1. palmierite-type Ba3Nb2O8: PBEsol volume per atom 17.0 Å3/atom; vs experiment: volume = 17.29 Å³/atom (diffraction)
2. Ba2RhPdSn4 in Amm2, No. 38, +3% equibiaxial strain in (100): PBEsol volume per atom 27.1 Å3/atom
3. Ru5Ni2Si2Ge2 in P3m1: PET-OMat-S (machine-learned potential) volume per atom 13.8 Å3/atom
4. Ba2LaIrO6 in C2/m: PBEsol volume per atom 15.5 Å3/atom
5. RbLiPtF6 in P312: AM05 volume per atom 17.0 Å3/atom
6. RbKSc2P2O in I4mm: r²SCAN volume per atom 22.9 Å3/atom
7. Al6N3As2P in Cm, No. 8: PET-MAD-S 1.6 (machine-learned potential) volume per atom 15.3 Å3/atom
8. TiTa in Pmmn, No. 59: PBEsol volume per atom 17.1 Å3/atom
9. GdSc2ZnN in P4/mmm, No. 123, P = 2.5 GPa: MACE-MPA-0 (machine-learned potential) volume per atom 18.2 Å3/atom
10. Ga5Al3N8 in Amm2, No. 38: PET-OMAD-S (machine-learned potential) volume per atom 11.0 Å3/atom
11. Cu2ZnSnS4 in I-42m, No. 121, +0.75% uniaxial strain parallel to [110]: MACE-MPA-0+D3(BJ) (machine-learned potential) volume per atom 19.6 Å3/atom; vs experiment: unstrained Cu2ZnSnS4 (I-4): volume = 20.02 Å³/atom (293 K, diffraction)
12. B2 PbS, P = 1.5 GPa: PBEsol+D3 volume per atom 22.0 Å3/atom; vs experiment: PbS (Fm-3m) at ambient pressure: volume = 25.91 Å³/atom (150 K, diffraction)
13. Sr2Bi2O2Se3 in C2/m, No. 12, -3% equibiaxial strain in (001): PBEsol volume per atom 23.1 Å3/atom; vs experiment: unstrained Sr2Bi2O2Se3 (P21/c): volume = 24.33 Å³/atom (295 K, diffraction)
14. Y4CoCuS2 in Amm2, No. 38: SevenNet-0 (machine-learned potential) volume per atom 21.2 Å3/atom
15. SbAs3S4Te2 in Cm: r²SCAN volume per atom 31.7 Å3/atom
16. Fe5CoNi in R3m, No. 160, +3% equibiaxial strain in (10-10): PBEsol (remark: doubtful: the cells may be in different spin or electronic states, so their differences needn't come from the stated change) volume per atom 10.6 Å3/atom
17. CsSn4Bi3 in P4/mmm, No. 123: r²SCAN volume per atom 37.2 Å3/atom
18. Ca2Ta2O7 in C2/m, No. 12: HSE06 volume per atom 16.2 Å3/atom; vs experiment: Ca2Ta2O7 (Fd-3m): volume = 12.67 Å³/atom (diffraction)
19. Sb2O5 in C2/c: PBEsol volume per atom 11.7 Å3/atom; vs experiment: volume = 11.37 Å³/atom (diffraction)
20. 6H-Ba4Ta2O9 in P63/m, No. 176, +2.4% uniaxial strain parallel to [1-100]: HSE06 volume per atom 17.8 Å3/atom; vs experiment: unstrained Ba4Ta2O9 (P63/m): volume = 17.83 Å³/atom (diffraction)
21. IrNi3Ge2Si2 in Pm, No. 6, +2.4% uniaxial strain parallel to [001]: r²SCAN volume per atom 13.4 Å3/atom
22. AgCuAu2Sn2 in Immm, No. 71, -1% uniaxial strain parallel to [100]: AM05 (remark: doubtful: it relaxed to a cell whose proportions differ from the given one's by over 8%) volume per atom 18.9 Å3/atom
23. TaPd6Zn in P4/mmm, No. 123, P = 6 GPa: HSE12s volume per atom 14.4 Å3/atom
24. C3H5N9 in P-1, No. 2, -1% equibiaxial strain in (001): PET-OMat-S+D3(BJ) (machine-learned potential) volume per atom 9.8 Å3/atom; vs experiment: unstrained C3H5N9 (P-1): volume = 9.92 Å³/atom (150 K, diffraction)